| formula | symmetry | method | bulk modulus K [GPa] | experiment |
|---|---|---|---|---|
| Hg3TeI4 | Cc | r2SCAN+rVV10 | 15 | - |
| RuNiLaSrO6 | Cm | r2SCAN | 165 | - |
| ilmenite-type TiSnO3 | R-3 | r2SCAN+rVV10 | 44 | bulk modulus 23 GPa (synchrotron powder diffraction in a diamond anvil cell to 19 GPa) |
| Pd3SrLi9 | C2/m | r2SCAN+rVV10 | 33 | - |
| OsLa3O7 | Cmcm | r2SCAN | 128 | - |
| ZrRb4Se4 | P42/nmc | r2SCAN+rVV10 | 19 | - |
| MgCu2SiSe4 | Pmn21 | r2SCAN | 65 | - |
| Ti3Zn3N | Fd-3m | r2SCAN+rVV10 | 156 | - |
| TaMn2Se6 | P-31m | r2SCAN | 27 | - |
| full-Heusler SnHfNi2 | - | r2SCAN | 170 | - |
| Pt5Fe2 | C2/c | r2SCAN | 231 | - |
| MgBi2O5 | Pbca | r2SCAN | 104 | - |